Simulation summary

Task: estimate the PBEsol+D3(BJ) result for SrCaCd2P3 (Cm) (remark: doubtful: it includes the strain energy of another functional's geometry).
Answer: enthalpy of mixing ΔH_mix from the C2/m end members Sr2Cd2P3 and Ca2Cd2P3 7.198 meV atom⁻¹

Task: estimate the PBEsol result for the (001) surface of Hf2Ir (I4/mmm) (15.6 Å film).
Answer: surface energy σ 2.22 J/m²

Task: estimate the r²SCAN result for the Fe2Ga3 (0001) surface (P-3m1) (14.6-Å-thick slab).
Answer: magnetization M 1.00 μB per atom

Q: What does LDA give for Fe3CoN4 (P-43m)?
A: The mean density of states in a window of roughly ±0.4 eV centred on EF is 0.608 states/eV per atom and the enthalpy of mixing ΔH_mix from the F-43m end members CoN and FeN is -18.32 meV atom⁻¹.

Q: What does r²SCAN give for the neutral In vacancy in Mn2FeInN (P4/mmm) (supercell of 30 atoms)?
A: The mean density of states in a window of roughly ±0.4 eV centred on EF is 0.468 states/eV per atom, the spin polarization near EF is -39.57 %, the net spin magnetisation per cell is 54.96 μB and the maximum atom-resolved spin moment is 3.413 μB.

Q: What does optB88-vdW give for the neutral As vacancy (site 2 of 3) in Ba2AuCu3As4 (P-4m2) (40-atom supercell, referenced to the pure elements)?
A: The formation energy E_f is 0.78 eV.

Task: estimate the PBEsol result for the Sc3S2 (11-20) surface (R-3m) (7.1-Å-thick slab).
Answer: surface energy σ 1.26 J/m²

Task: estimate the PBEsol+DMFT result for HfRh4NiZn2 (P4/mmm).
Answer: largest lasting magnetic moment of any d shell in the paramagnetic regime 0.587 μB and max. d-shell μ_inst 1.153 μB

Q: What does r²SCAN+rVV10 give for a neutral Tl interstitial in TlFeS2 (C2/m) (32-atom cell)?
A: The spin polarization near EF is 81.29 %, the net spin magnetisation per cell is 25 μB and the maximum atom-resolved spin moment is 2.779 μB.

Task: estimate the HSE06 result for the PdCuSn (001) surface (I4/mmm) (20.3-Å-thick slab) (remark: doubtful: it includes the strain energy of another functional's geometry).
Answer: surface energy σ 0.83 J/m²

Task: estimate the HSE06 result for the Cd2OTe (110) surface (I-42d) (8.2-Å-thick slab).
Answer: E_vac − E_VBM 5.67 eV

Q: What does LDA give for SnGe15 (Amm2)?
A: The computed ε(lowest unoccupied) − ε(highest occupied) is 0.053 eV.

Task: estimate the SevenNet-l3i5 (machine-learned potential) result for a neutral Co-on-Zn antisite defect (site 2 of 3) in MgCo6Zn6 (Immm) (26-atom supercell, referenced to the pure elements).
Answer: formation energy E_f 0.59 eV

Q: What does r²SCAN give for orthorhombic BaSi2?
A: The lattice constant a is 9.048 Å, the unit-cell parameter b is 6.751 Å and the cell length c is 11.60 Å.
In the lab, it shows a = 8.92, b = 6.75, c = 11.57 Å (diffraction, on the paper's own axes).

Task: estimate the MACE-MPA-0+D3(BJ) (machine-learned potential) result for a 2D sheet of Ge3As2P (C2/m) (2-layer slab).
Answer: cleaving energy 0.58 J/m²

Task: estimate the PET-OMat-S (machine-learned potential) result for Fe incorporated on the Rh sublattice in RhAuSn2 (P-3m1) (1 of 9 replaced).
Answer: substitutional energy 1.31 eV

Task: estimate the optB88-vdW result for As incorporated on the N sublattice (site 3 of 7) in Y2Sc3In2N7 (R3m) (1 of 21 replaced).
Answer: computed widest gap in the density of states around EF 0.321 eV and computed ε(lowest unoccupied) − ε(highest occupied) 0.321 eV

Task: estimate the r²SCAN result for the neutral Ru vacancy (site 2 of 3) in WMoRu4Ir2 (Amm2) (supercell of 32 atoms).
Answer: mean outward relaxation of the nearest neighbours around the defect -0.014 Å and maximum atomic displacement in the host lattice 0.049 Å

Q: What does r²SCAN+rVV10 give for the neutral Mg vacancy in Mg2Y3CrS8 (R-3m) (supercell of 28 atoms)?
A: The net spin magnetisation per cell is 4.035 μB and the maximum atom-resolved spin moment is 2.935 μB.

Task: estimate the PBEsol result for a neutral Li interstitial in MgCd2Te3 (P3m1) (36-atom cell, from the pure elements).
Answer: formation energy E_f 0.16 eV

Task: estimate the HISS result for the Ta8Co (110) surface (I4/mmm) (20.3-Å-thick slab).
Answer: computed band gap 0.00 eV

Task: estimate the PBEsol result for the (001) surface of AgNO3 (P21212) (20.4 Å film).
Answer: EA 4.47 eV

Task: estimate the PBEsol result for I substituting for Te in HgZnSTe (P63mc) (1 in 8).
Answer: substitutional energy 0.12 eV

Task: estimate the r²SCAN result for the neutral P vacancy (site 1 of 3) in La2MnIr3P4 (P-4m2) (supercell of 30 atoms).
Answer: mean outward relaxation of the nearest neighbours around the defect -0.051 Å and maximum atomic displacement in the host lattice 0.162 Å